DFT results

According to mTASK, 3R β-CuCNS (R3m) has a computed max. energy gap near E$_{F}$ of 2.993 eV and a computed HOMO-LUMO gap of 2.993 eV. When it is measured, the band gap is 3.6 eV (beta, hexagonal (rhombohedral), powder, UV-visible absorption). According to GGA-PBEsol, tetragonal CaScTaIr$_{2}$ (I$\bar{4}$m2) has a bulk modulus K of 135 GPa. At the GGA-PBEsol level, a (110)-oriented tetragonal Y$_{2}$IrIn surface (P4/mmm) (d$_{slab}$ = 9.7 Å) shows a surface energy per unit area of 1.12 J m-2. At the SevenNet-l3i5 (machine-learned potential) level, Be4CdZn3Te8 (P3m1) shows a polycrystalline shear modulus in the Voigt-Reuss-Hill approximation of 18.80 GPa, an aggregate Young's modulus Y (VRH) of 49.10 GPa, a single-crystal elastic constant C11 of 66.39 GPa, a single-crystal elastic constant C12 of 32.66 GPa, a single-crystal elastic constant C13 of 22.34 GPa and a single-crystal elastic constant C33 of 92.56 GPa. At the r²SCAN level, a substitutional S impurity at the Se site (site 1 of 7) in monoclinic Cd$_{5}$Zn$_{2}$Se$_{7}$ (Cm) (1-in-21 replacement) shows an a of 7.316 Å, a unit-cell parameter b of 4.224 Å, a lattice parameter c of 24.47 Å, a mean distance between the dopant and its 4 nearest neighbours of 2.542 Å and a ΔV/V (per-atom volumes) of -0.616 %. According to HSE, triclinic NaMg$_{7}$C$_{12}$ (P$\bar{1}$) (large pair separation) (remark: doubtful: the cells may be in different spin or electronic states, so their differences needn't come from the stated change) has a computed max. energy gap near E$_{F}$ of 1.938 eV. At the HISS level, a (001)-oriented monoclinic Ti$_{2}$W$_{2}$C$_{3}$ surface (C2/m) (d$_{slab}$ = 15.4 Å) shows a computed VBM–CBM gap of 0.00 eV. At the OFR2 level, tetragonal CaMg$_{5}$Sc$_{4}$ (P4/mmm) shows a density of states within about 0.4 eV of the Fermi energy of 1.009 states/eV per atom. According to r²SCAN, a substitutional Ge impurity at the As site (next to 1 Cs, 3 K and 7 Rb) in trigonal CsRb$_{3}$K$_{2}$As$_{2}$ (P3m1) (1-in-8 replacement) has a computed HOMO-LUMO gap of 0.000 eV. According to GGA-PBEsol, a neutral Li interstitial in Mg3Cd5S6Se2 (Cm) (32-atom cell) has a computed max. energy gap near E$_{F}$ of 1.374 eV and a computed HOMO-LUMO gap of 0.000 eV. According to r2SCAN+SOC, a (100)-oriented tetragonal SrMg$_{2}$Ag$_{4}$ surface (I4/mmm) (d$_{slab}$ = 14.3 Å) has a vacuum work function of 3.87 eV. At the r²SCAN level, orthorhombic BeZnSe$_{2}$ (Pmc2$_{1}$) shows an atomic volume of 19.8 A^3/atom.